DFT results

Task: estimate the PET-MAD-S 1.6 (machine-learned potential) result for a neutral Te-on-Sb antisite in monoclinic Ag2SnSbTe4 (P2/m) (32-atom simulation cell, with respect to the elemental phases).
Answer: defect formation energy 0.60 eV

Task: estimate the DFT (PBEsol) result for hexagonal LaAuGe(11-20) surface (P-6m2) (4.4 Å slab).
Answer: surface energy 1.26 J/m²

Task: estimate the DFT (r2SCAN) result for L12 VPd3(111) surface (8.9 Å slab).
Answer: largest spin moment on one atom 2.118 μB

Task: estimate the PET-MAD-S 1.6 (machine-learned potential) result for Mg2Hg4SeS5 (P1).
Answer: bulk modulus 54 GPa

Q: What does SOGGA give for an O atom occupying a B lattice site in monoclinic YRh2NiB (P2/m) (1 of 6 replaced)?
A: The density of states within about 0.4 eV of the Fermi level is 0.420 states/eV per atom.

Q: What does optB88-vdW give for a neutral Rh-on-Sn antisite (next to 5 Ca, 2 Pd, 1 Rh and 4 Sn) in orthorhombic Ca2RhPdSn4 (Amm2) (supercell size: 32 atoms)?
A: The density of states within about 0.4 eV of the Fermi level is 0.452 states/eV per atom.

Q: What does MS1 give for a Bi atom occupying a Te lattice site (site 2 of 3) in triclinic K2Sb2SeTe3 (P1) (1 of 12 replaced)?
A: The theoretical gap between filled and empty levels is 0.394 eV.

Q: What does hybrid DFT (HSE06) give for the (11-20) surface of SrAlSiH (P3m1) (16.8 Å film)?
A: The theoretical band gap is 1.14 eV.
When bulk SrAlSiH (P3m1) is measured, the band gap is 0.63 eV (powder, optical absorption).

Q: What does DFT (LDA) give for trigonal MgZn2N2(11-20) surface (P-3m1) (9.9 Å slab)?
A: The electron affinity is 4.25 eV.

Task: estimate the WC result for tetragonal CaRhN (P4/mmm).
Answer: density of states within about 0.4 eV of the Fermi level 0.423 states/eV per atom

Task: estimate the DFT (PBEsol) result for monoclinic Ti3RhIr8 (P2/m) (remark: doubtful: two programs disagree under PBEsol).
Answer: density of states within about 0.4 eV of the Fermi level 0.736 states/eV per atom

Q: What does SG4 give for tetragonal TiTa(100) surface (P4/nmm) (14.7 Å slab)?
A: The density of states within about 0.2 eV of the Fermi level is 1.612 states/eV per atom.

Task: estimate the DFT (LDA) result for monoclinic FeSbSe(100) surface (P21/c) (11.3 Å slab) (remark: doubtful: it includes the strain energy of another functional's geometry).
Answer: surface energy 1.21 J/m²

Q: What does hybrid DFT (HSE06) give for rhombohedral Pt3B2(10-10) surface (R-3c) (6.8 Å slab)?
A: The work function is 5.25 eV.

Q: What does hybrid DFT (HSE06) give for a neutral missing Al atom in rhombohedral IrAlF6 (R-3) (supercell size: 32 atoms)?
A: The theoretical widest gap near the Fermi level is 1.988 eV, the theoretical gap between filled and empty levels is 1.988 eV, the net spin moment of the cell is 3 μB and the largest spin moment on one atom is 0.538 μB.

Q: What does LDA+U give for triclinic Ca2TiPb3O10 (P-1)?
A: The hole mass (harmonic mean over directions) is 2.490 m_e.